Computed values

C2H6Mg [P21/c]
functional: DFT-LDA
theoretical lowest direct bandgap: 3.615 eV

HfZrSiP [P-6m2]
functional: DFT-LDA
theoretical energy band gap: 0.00 eV

stannite Cu2CdGeTe4, [110]–[001] shear strain: +4.5%
functional: PET-MAD-S 1.6+D3(BJ) (machine-learned potential)
E_strain: 5.196 meV atom⁻¹
shear stress τ: 1.329 GPa

ZrPtGe [Pnma], +1% biaxial strain in the (001) plane, other dimensions held
functional: r2SCAN meta-GGA
mean density of states in a window of roughly ±0.4 eV centred on EF: 0.254 states/eV per atom
E_strain: 4.003 meV atom⁻¹
average of the two in-plane principal stresses (tension taken as positive): 3.830 GPa

YAgPb [P63/mmc, No. 194]
functional: SevenNet-0 (machine-learned potential)
remark: doubtful: it relaxed to a cell whose proportions differ from the given one's by over 8%
isotropic shear modulus μ (Hill approximation): 19.37 GPa
E_Hill: 53.00 GPa
elastic stiffness coefficient c11: 106.8 GPa
elastic stiffness coefficient c12: 71.42 GPa
elastic stiffness coefficient c13: 49.69 GPa
elastic stiffness coefficient c33: 72.23 GPa

PbHg2BeTe4 [R3m, No. 160]
functional: SOGGA
ΔEf: -0.06 eV/atom

Mg4CuGa [I422, No. 97], ε_biax = +0.8% in the (110) plane
functional: r2SCAN meta-GGA
atomic volume: 19.0 Å^3/atom

Mg2AgO6Cl [R3, No. 146]
functional: SevenNet-l3i5 (machine-learned potential)
remark: doubtful: it relaxed to a cell whose proportions differ from the given one's by over 8%
lowest ω_opt(Γ) (< 0 if imaginary): -59.53 cm-1

NbIrPb [F-43m]
functional: MN15-L
theoretical energy band gap: 0.86 eV

Ni2GeS4 [Fd-3m], -3% biaxial strain in the (001) plane
functional: HSE06 hybrid DFT
remark: doubtful: the cells may differ in a second way, such as a distortion that only some of them made, so their differences needn't come from the stated change
theoretical lowest direct bandgap: 0.512 eV
E_strain: -126.7 meV atom⁻¹
average of the two in-plane principal stresses (tension taken as positive): 7.968 GPa

rock-salt tantalum monocarbide [Fm-3m, No. 225]
functional: r2SCAN meta-GGA
atomic volume: 11.1 Å^3/atom
experiment: volume 11.04 Å³/atom (diffraction)

Zr3Ga4 [Immm, No. 71]
functional: SOGGA11
ΔEf: -0.62 eV/atom

Pd2Pt6Zr [Imm2]
functional: DFT (PBEsol)
mean density of states in a window of roughly ±0.2 eV centred on EF: 0.882 states/eV per atom

HfPtS4 [C2/m, No. 12]
functional: vdW-DF-cx
theoretical energy band gap: 0.35 eV

kesterite-type copper zinc tin selenide, [100]–[001] shear strain: +1.5%
functional: DFT (PBEsol)
E_strain: 0.552 meV atom⁻¹
shear stress τ: 0.525 GPa

CBrAs [R3m]
functional: rVV10
remark: without LO-TO splitting
highest-frequency Γ mode without LO–TO splitting: 1206 cm-1